{"compound": "CaAgZn10", "space_group": "Pmmm", "method": "r²SCAN", "mean atomic volume [Å^3/atom]": 16.4}
{"compound": "Cs3AsO3", "space_group": "No. 198", "method": "r2SCAN+rVV10", "mean atomic volume [Å^3/atom]": 25.2}
{"compound": "CsCaUBr6", "space_group": "No. 163", "method": "r2SCAN+U", "mean atomic volume [Å^3/atom]": 43.9}
{"compound": "W4MoCr", "space_group": "No. 123", "method": "r²SCAN", "mean atomic volume [Å^3/atom]": 15.2}
{"compound": "Fr2LiDyI6", "space_group": "No. 225", "method": "r2SCAN+rVV10", "mean atomic volume [Å^3/atom]": 42.0}
{"compound": "La2YS3", "space_group": "No. 164", "method": "r²SCAN", "mean atomic volume [Å^3/atom]": 24.0}
{"compound": "Ti2MoCo", "space_group": "No. 123", "method": "r²SCAN", "mean atomic volume [Å^3/atom]": 14.4}
{"compound": "BaFeF4", "space_group": "No. 36", "method": "r2SCAN+U", "mean atomic volume [Å^3/atom]": 15.2, "measured": "volume 15.33 Å³/atom (diffraction)"}
{"compound": "Rb2GaPuCl6", "space_group": "No. 14", "method": "r2SCAN+U", "mean atomic volume [Å^3/atom]": 32.8}
{"compound": "C13H14ClNO7S", "space_group": "No. 2", "method": "r2SCAN+rVV10", "mean atomic volume [Å^3/atom]": 10.2}
{"compound": "Ca3AgIn3", "space_group": "No. 12", "method": "r²SCAN", "mean atomic volume [Å^3/atom]": 28.1}
{"compound": "RbCeSe2", "space_group": "No. 194", "method": "r2SCAN+rVV10", "mean atomic volume [Å^3/atom]": 32.9, "measured": "RbCeSe2 (R-3m): volume 32.86 Å³/atom (153 K, diffraction)"}
{"compound": "Cs2LiCrH6", "space_group": "P-3m1", "method": "r²SCAN", "mean atomic volume [Å^3/atom]": 17.0}
{"compound": "Rh2Pt5", "space_group": "No. 12", "method": "r²SCAN", "mean atomic volume [Å^3/atom]": 15.0}
{"compound": "KMnOsO6", "space_group": "No. 149", "method": "r²SCAN", "mean atomic volume [Å^3/atom]": 14.5}
{"compound": "Tl3Ce2YSe6", "space_group": "No. 12", "method": "r2SCAN+rVV10", "mean atomic volume [Å^3/atom]": 30.2}
{"compound": "TiV2Ga", "space_group": "No. 63", "method": "r²SCAN", "mean atomic volume [Å^3/atom]": 14.8}
{"compound": "HfTi2Zn3", "space_group": "No. 123", "method": "r²SCAN", "mean atomic volume [Å^3/atom]": 16.0}
{"compound": "Cs3Tl3SrBr8", "space_group": "No. 166", "method": "r2SCAN+rVV10", "mean atomic volume [Å^3/atom]": 43.1}
{"compound": "In3PuBr6", "space_group": "No. 14", "method": "r2SCAN+U", "mean atomic volume [Å^3/atom]": 36.6}
{"compound": "CaNiIrGa2", "space_group": "I-4m2", "method": "r²SCAN", "mean atomic volume [Å^3/atom]": 17.3}
{"compound": "SrHf4N6", "space_group": "No. 63", "method": "r²SCAN", "mean atomic volume [Å^3/atom]": 13.1}
{"compound": "Y12Co6Au", "space_group": "No. 204", "method": "r²SCAN", "mean atomic volume [Å^3/atom]": 23.7}
{"compound": "Ac6PuO12", "space_group": "No. 148", "method": "r2SCAN+U", "mean atomic volume [Å^3/atom]": 18.2}
{"compound": "YScTe2", "space_group": "No. 44", "method": "r2SCAN+rVV10", "mean atomic volume [Å^3/atom]": 27.3}
{"compound": "RaMgCr2O8", "space_group": "P-3m1", "method": "r²SCAN", "mean atomic volume [Å^3/atom]": 16.0}
{"compound": "Ba2HOBr", "space_group": "No. 156", "method": "r2SCAN+rVV10", "mean atomic volume [Å^3/atom]": 25.9}
{"compound": "Fe8Al3", "space_group": "No. 166", "method": "r²SCAN", "mean atomic volume [Å^3/atom]": 12.2}
{"compound": "PdPtCu2", "space_group": "No. 123", "method": "r²SCAN", "mean atomic volume [Å^3/atom]": 13.3}
{"compound": "CaC18", "space_group": "P-62m", "method": "r2SCAN+rVV10", "mean atomic volume [Å^3/atom]": 9.3}
{"compound": "Mn3NiPt4", "space_group": "No. 65", "method": "r²SCAN", "mean atomic volume [Å^3/atom]": 14.3}
{"compound": "Na3AlCr2S6", "space_group": "C2/m", "method": "r²SCAN", "mean atomic volume [Å^3/atom]": 17.9}